{"formula": "Co₁₀TiNb", "sg": "P312", "case": "pressure: 1.5 GPa", "xc": "r2SCAN", "remark": "doubtful", "lattice constant a [angstrom]": 4.390, "cell length c [angstrom]": 8.248, "calculated density [g cm⁻³]": 8.808, "avg. NN distance rNN [angstrom]": 2.492, "Ti-site bond length averaged over the 12 nearest neighbours [angstrom]": 2.525}
{"formula": "Pd8Te", "sg": "I4/mmm", "xc": "r2SCAN", "lattice constant a [angstrom]": 8.330, "cell length c [angstrom]": 4.056, "calculated density [g cm⁻³]": 11.55, "avg. NN distance rNN [angstrom]": 2.763, "shortest bond length from Pd to its first coordination sphere [angstrom]": 2.759, "distance from palladium to the furthest atom in its first coordination sphere [angstrom]": 2.838}
{"formula": "Ti8SiGeC4S2", "sg": "Imm2", "xc": "r2SCAN", "lattice constant a [angstrom]": 3.134, "lattice parameter b [angstrom]": 24.09, "cell length c [angstrom]": 5.438, "calculated density [g cm⁻³]": 4.820, "avg. NN distance rNN [angstrom]": 2.254, "shortest bond length from Ti to its first coordination sphere [angstrom]": 2.129}
{"formula": "C11H12FIN4O3", "sg": "P1", "case": "at 2 GPa", "xc": "r2SCAN+D3(BJ)", "lattice constant a [angstrom]": 5.257, "lattice parameter b [angstrom]": 6.605, "cell length c [angstrom]": 8.885, "calculated density [g cm⁻³]": 2.306, "avg. NN distance rNN [angstrom]": 1.176, "shortest bond length from C to its first coordination sphere [angstrom]": 1.074, "measured": "C11H12FIN4O3 (P1): a = 5.26, b = 7.157, c = 9.013 Å (single crystal, 293 K, single-crystal X-ray diffraction, on the paper's own axes)"}
{"formula": "Zn₂MgO₃", "sg": "P3m1", "case": "ε_[11-20] = +2.4%, uniaxial", "xc": "r2SCAN", "lattice constant a [angstrom]": 3.245, "cell length c [angstrom]": 15.37, "calculated density [g cm⁻³]": 4.732, "avg. NN distance rNN [angstrom]": 1.974, "shortest bond length from Mg to its first coordination sphere [angstrom]": 1.962, "distance from magnesium to the furthest atom in its first coordination sphere [angstrom]": 1.985}
{"formula": "Cr₅Si", "sg": "Cmmm", "case": "pressure: 5 GPa", "xc": "r2SCAN", "remark": "doubtful", "lattice constant a [angstrom]": 4.007, "lattice parameter b [angstrom]": 12.06, "cell length c [angstrom]": 2.921, "calculated density [g cm⁻³]": 6.777, "avg. NN distance rNN [angstrom]": 2.467, "Cr-site bond length averaged over the 12 nearest neighbours [angstrom]": 2.602}
{"formula": "Ba₂C₂I", "sg": "C2/c", "xc": "r2SCAN", "lattice constant a [angstrom]": 16.68, "lattice parameter b [angstrom]": 4.719, "cell length c [angstrom]": 7.908, "calculated density [g cm⁻³]": 4.629, "avg. NN distance rNN [angstrom]": 2.348, "interaxial angle β in the conventional cell [°]": 101.1}
{"formula": "CuZn₇", "sg": "Fmmm", "case": "-1.5% equibiaxial strain in (010)", "xc": "r2SCAN", "lattice constant a [angstrom]": 5.132, "lattice parameter b [angstrom]": 7.720, "cell length c [angstrom]": 10.97, "calculated density [g cm⁻³]": 7.964, "avg. NN distance rNN [angstrom]": 2.567, "shortest bond length from Zn to its first coordination sphere [angstrom]": 2.566}
{"formula": "Ti₂WZr₂C₅", "sg": "R-3m", "case": "pressure: 4 GPa", "xc": "r2SCAN", "lattice constant a [angstrom]": 3.157, "cell length c [angstrom]": 77.38, "calculated density [g cm⁻³]": 7.790, "avg. NN distance rNN [angstrom]": 2.208, "shortest bond length from W to its first coordination sphere [angstrom]": 2.185, "distance from tungsten to the furthest atom in its first coordination sphere [angstrom]": 2.191}
{"formula": "Cs₄Au₂PBi", "sg": "Amm2", "xc": "HSE06", "lattice constant a [angstrom]": 7.216, "lattice parameter b [angstrom]": 11.50, "cell length c [angstrom]": 7.842, "calculated density [g cm⁻³]": 5.949, "avg. NN distance rNN [angstrom]": 3.087}
{"formula": "BeCdZnSe3", "sg": "Imm2", "case": "-1.2% uniaxial strain along [010]", "xc": "HSE06", "lattice constant a [angstrom]": 3.952, "lattice parameter b [angstrom]": 3.904, "cell length c [angstrom]": 17.55, "calculated density [g cm⁻³]": 5.198, "avg. NN distance rNN [angstrom]": 2.397, "shortest bond length from Be to its first coordination sphere [angstrom]": 2.290}
{"formula": "Pt₃NiTe₄", "sg": "Fmmm", "xc": "r2SCAN", "lattice constant a [angstrom]": 7.755, "lattice parameter b [angstrom]": 7.909, "cell length c [angstrom]": 13.44, "calculated density [g cm⁻³]": 9.302, "avg. NN distance rNN [angstrom]": 2.544, "shortest bond length from Ni to its first coordination sphere [angstrom]": 2.507}
{"formula": "Zr3NbTi2Ge4", "sg": "Amm2", "case": "-0.8% biaxial strain in the (100) plane", "xc": "r2SCAN", "lattice constant a [angstrom]": 3.756, "lattice parameter b [angstrom]": 9.753, "cell length c [angstrom]": 9.686, "calculated density [g cm⁻³]": 7.046, "avg. NN distance rNN [angstrom]": 2.632, "shortest bond length from Nb to its first coordination sphere [angstrom]": 2.648}
{"formula": "Mn₆CrTi₅", "sg": "Immm", "case": "ε_[010] = +1.5%, uniaxial", "xc": "r2SCAN", "lattice constant a [angstrom]": 4.139, "lattice parameter b [angstrom]": 5.958, "cell length c [angstrom]": 12.36, "calculated density [g cm⁻³]": 6.764, "avg. NN distance rNN [angstrom]": 2.499, "shortest bond length from Ti to its first coordination sphere [angstrom]": 2.498}
{"formula": "Al₄CuCo₅", "sg": "P4/mmm", "case": "pressure: 5 GPa", "xc": "r2SCAN", "lattice constant a [angstrom]": 2.815, "cell length c [angstrom]": 13.88, "calculated density [g cm⁻³]": 7.039, "avg. NN distance rNN [angstrom]": 2.420, "shortest bond length from Al to its first coordination sphere [angstrom]": 2.413, "distance from aluminum to the furthest atom in its first coordination sphere [angstrom]": 2.815}
{"formula": "Rh₆NdGe₄", "sg": "P-6m2", "case": "pressure: 4 GPa", "xc": "r2SCAN", "lattice constant a [angstrom]": 7.117, "cell length c [angstrom]": 3.838, "calculated density [g cm⁻³]": 10.38, "avg. NN distance rNN [angstrom]": 2.520, "shortest bond length from Ge to its first coordination sphere [angstrom]": 2.460, "distance from germanium to the furthest atom in its first coordination sphere [angstrom]": 2.533, "measured": "Rh6NdGe4 (P-6m2) at ambient pressure: a = 7.144 Å (single crystal, single-crystal X-ray diffraction)"}
{"formula": "Al₆N₂P₃As", "sg": "P3m1", "case": "-1% equibiaxial strain in (0001)", "xc": "r2SCAN", "lattice constant a [angstrom]": 3.600, "cell length c [angstrom]": 18.08, "calculated density [g cm⁻³]": 2.927, "avg. NN distance rNN [angstrom]": 2.126, "shortest bond length from Al to its first coordination sphere [angstrom]": 1.880, "distance from aluminum to the furthest atom in its first coordination sphere [angstrom]": 2.434}
{"formula": "Ca₂N₂Br", "sg": "C2/c", "xc": "r2SCAN", "lattice constant a [angstrom]": 14.42, "lattice parameter b [angstrom]": 3.938, "cell length c [angstrom]": 6.540, "calculated density [g cm⁻³]": 3.449, "avg. NN distance rNN [angstrom]": 2.028, "interaxial angle β in the conventional cell [°]": 102.7}
{"formula": "ordered Zr₀.₅Ti₀.₅S₂", "sg": "P2/m", "case": "+3% equibiaxial strain in (100)", "xc": "HSE06+D3", "lattice constant a [angstrom]": 5.838, "lattice parameter b [angstrom]": 3.636, "cell length c [angstrom]": 6.299, "calculated density [g cm⁻³]": 3.321, "avg. NN distance rNN [angstrom]": 2.469, "shortest bond length from Ti to its first coordination sphere [angstrom]": 2.445}
{"formula": "sodium oxide", "sg": "Fd-3m", "case": "-2% equibiaxial strain in (111)", "xc": "HSE06", "lattice constant a [angstrom]": 9.873, "calculated density [g cm⁻³]": 0.857, "avg. NN distance rNN [angstrom]": 2.137, "shortest bond length from O to its first coordination sphere [angstrom]": 2.136, "distance from oxygen to the furthest atom in its first coordination sphere [angstrom]": 2.145, "out-of-plane strain normal to (111) [%]": 2.345, "measured": "unstrained Na2O (Fm-3m): density = 2.39 g/cm³ (298 K)"}
{"formula": "Mo₃TaSe₈", "sg": "P-6m2", "xc": "r2SCAN+D3(BJ)", "lattice constant a [angstrom]": 3.342, "cell length c [angstrom]": 25.90, "calculated density [g cm⁻³]": 7.295, "avg. NN distance rNN [angstrom]": 2.543, "shortest bond length from Ta to its first coordination sphere [angstrom]": 2.569, "distance from tantalum to the furthest atom in its first coordination sphere [angstrom]": 2.569}
{"formula": "Ru₄Zr₂HfGe₂Si₂", "sg": "Immm", "xc": "r2SCAN", "lattice constant a [angstrom]": 3.850, "lattice parameter b [angstrom]": 6.871, "cell length c [angstrom]": 13.25, "calculated density [g cm⁻³]": 9.158, "avg. NN distance rNN [angstrom]": 2.535}
{"formula": "Si9C7", "sg": "R3m", "xc": "r2SCAN+rVV10", "lattice constant a [angstrom]": 2.822, "cell length c [angstrom]": 79.46, "calculated density [g cm⁻³]": 3.061, "avg. NN distance rNN [angstrom]": 1.880, "shortest bond length from Si to its first coordination sphere [angstrom]": 1.772, "distance from silicon to the furthest atom in its first coordination sphere [angstrom]": 3.044}
{"formula": "C₂N₂Te₃", "sg": "Pnma", "case": "+3.6% equibiaxial strain in (100)", "xc": "r2SCAN+D3(BJ)", "lattice constant a [angstrom]": 9.930, "lattice parameter b [angstrom]": 15.18, "cell length c [angstrom]": 4.954, "calculated density [g cm⁻³]": 3.867, "avg. NN distance rNN [angstrom]": 1.644, "shortest bond length from Te to its first coordination sphere [angstrom]": 2.059}
{"formula": "C₁₀H₆Br₂N₂O₄", "sg": "P-1", "case": "pressure: 2 GPa", "xc": "HSE06+D3", "lattice constant a [angstrom]": 4.759, "lattice parameter b [angstrom]": 5.799, "cell length c [angstrom]": 10.13, "calculated density [g cm⁻³]": 2.348, "avg. NN distance rNN [angstrom]": 1.222, "shortest bond length from O to its first coordination sphere [angstrom]": 1.024}
{"formula": "Ca3Ag3AsP2", "sg": "P-6", "xc": "r2SCAN", "lattice constant a [angstrom]": 7.095, "cell length c [angstrom]": 4.219, "calculated density [g cm⁻³]": 5.243, "avg. NN distance rNN [angstrom]": 2.774}
{"formula": "ZrVS₂Se₂", "sg": "P-3m1", "case": "pressure: 1 GPa", "xc": "rev-vdW-DF2", "lattice constant a [angstrom]": 3.508, "cell length c [angstrom]": 11.58, "calculated density [g cm⁻³]": 4.901, "avg. NN distance rNN [angstrom]": 2.528, "shortest bond length from Zr to its first coordination sphere [angstrom]": 2.539, "distance from zirconium to the furthest atom in its first coordination sphere [angstrom]": 2.539}
{"formula": "tetragonal potassium niobate", "xc": "HSE06", "lattice constant a [angstrom]": 3.956, "cell length c [angstrom]": 4.127, "calculated density [g cm⁻³]": 4.627, "avg. NN distance rNN [angstrom]": 2.079, "measured": "a = 4.002, c = 4.064 Å (tetragonal perovskite); KNbO3 (Amm2): density = 4.59 g/cm³ (298 K)"}
{"formula": "Ba3ZrTi2O9", "sg": "Amm2", "case": "-1% biaxial strain in the (001) plane", "xc": "PBEsol", "lattice constant a [angstrom]": 4.022, "lattice parameter b [angstrom]": 5.650, "cell length c [angstrom]": 17.24, "calculated density [g cm⁻³]": 6.298, "avg. NN distance rNN [angstrom]": 2.132, "shortest bond length from Ti to its first coordination sphere [angstrom]": 1.911}
{"formula": "Al₂NiFe₄", "sg": "R-3m", "case": "pressure: 2 GPa", "xc": "PBEsol", "lattice constant a [angstrom]": 3.964, "cell length c [angstrom]": 17.34, "calculated density [g cm⁻³]": 7.093, "avg. NN distance rNN [angstrom]": 2.401, "Ni-site bond length averaged over the 8 nearest neighbours [angstrom]": 2.446}
{"formula": "Pb₃Mg₂S₃Se₂", "sg": "Imm2", "xc": "PBEsol", "lattice constant a [angstrom]": 4.004, "lattice parameter b [angstrom]": 5.807, "cell length c [angstrom]": 20.41, "calculated density [g cm⁻³]": 6.471, "avg. NN distance rNN [angstrom]": 2.750}
{"formula": "TaRh2", "sg": "Cmmm", "xc": "r2SCAN", "lattice constant a [angstrom]": 3.917, "lattice parameter b [angstrom]": 12.01, "cell length c [angstrom]": 3.813, "calculated density [g cm⁻³]": 14.32, "avg. NN distance rNN [angstrom]": 2.691, "shortest bond length from Rh to its first coordination sphere [angstrom]": 2.658}